| Formula | Space group | Case | measured | Method | Remark | Result |
|---|---|---|---|---|---|---|
| epsilon-MoO3 | - | +1.5% uniaxial strain along [001] | - | rVV10 | - | energy relative to the unstrained cell 0.287 meV/atom; uniaxial stress, positive in tension 0.462 GPa |
| ordered In0.75Ga0.25P | #156 | - | - | MACE-MPA-0 (machine-learned potential) | without LO-TO splitting | top optical phonon 342 cm-1 |
| B2AsBi | P-4m2 | on the lattice of B2AsSb | - | r²SCAN | - | mean distance to the nearest neighbour 2.135 Å; mean distance from the Bi site to its 4 nearest neighbours 2.273 Å |
| CuPtSn8 | #21 | - | - | HSE06 | - | density of states within about 0.4 eV of the Fermi level 0.336 states/eV per atom; highest zone-centre vibration of the computed cell 156.4 cm⁻¹; energy of mixing from PtSn4 and CuSn4 in the Ccce structure 7.726 meV/atom |
| WTiAl10 | #149 | - | - | PET-OMat-S (machine-learned potential) | - | volume 15.8 Å³/atom |
| Ra2YSbO6 | #225 | - | - | BEEF-vdW | - | shear modulus (Hill average) 78.50 GPa; Young's modulus (Hill average) 194.3 GPa; Poisson's ratio (Hill average) 0.238; longitudinal speed of sound in a polycrystal 5.374 km/s; transverse speed of sound in a polycrystal 3.152 km/s |
| Li2CuSbS4 | I-4 | - | - | SevenNet-l3i5 (machine-learned potential) | - | energy of formation -0.65 eV/atom |
| Sc4PdNi2Cu | #166 | -0.5% biaxial strain in the (10-10) plane | - | optB86b-vdW | - | density of states within about 0.2 eV of the Fermi level 0.676 states/eV per atom |
| Al3BP4 | #115 | - | - | r²SCAN | - | elastic constant C33 188.9 GPa; elastic constant C44 74.27 GPa; Poisson's ratio (Hill average) 0.248; Vickers hardness (empirical estimate) 9.303 GPa; longitudinal speed of sound in a polycrystal 8.637 km/s; transverse speed of sound in a polycrystal 4.998 km/s |
| Ti2RuSi2 | #71 | +1.6% biaxial strain in the (001) plane | - | PBEsol | - | density of states within about 0.2 eV of the Fermi level 0.718 states/eV per atom; energy relative to the unstrained cell 10.14 meV/atom; mean in-plane stress, positive in tension 6.728 GPa |
| ferroelectric orthorhombic ZrO2 | - | +1% biaxial strain in the (010) plane, other dimensions held | unstrained ZrO2 (monoclinic, P21/c): smallest direct gap = 5.3 eV (electron energy loss spectroscopy) | rVV10 | - | calculated smallest direct gap 3.974 eV |
| LaLu3S8 | P1 | - | - | MACE-MPA-0 (machine-learned potential) | - | shear modulus (Hill average) 25.26 GPa; Young's modulus (Hill average) 67.87 GPa; Poisson's ratio (Hill average) 0.344; longitudinal speed of sound in a polycrystal 4.373 km/s; transverse speed of sound in a polycrystal 2.135 km/s; elastic Debye temperature 251.1 K |
| KGeP | P3m1 | - | - | PBEsol | - | elastic Debye temperature 307.4 K |
| SrN6 | #70 | at 7.5 GPa | - | HSE06 | - | longest distance from Sr to its first shell of neighbours 2.634 Å; change in volume -13.94 % |
| MoGa2Al | I4/mmm | - | - | PET-OMat-S (machine-learned potential) | - | lowest optical phonon at the zone centre (negative if imaginary) 120.9 cm⁻¹ |
| SnSiS2Te2 | #4 | - | - | HSE06+D3(BJ) | - | calculated band gap 1.90 eV |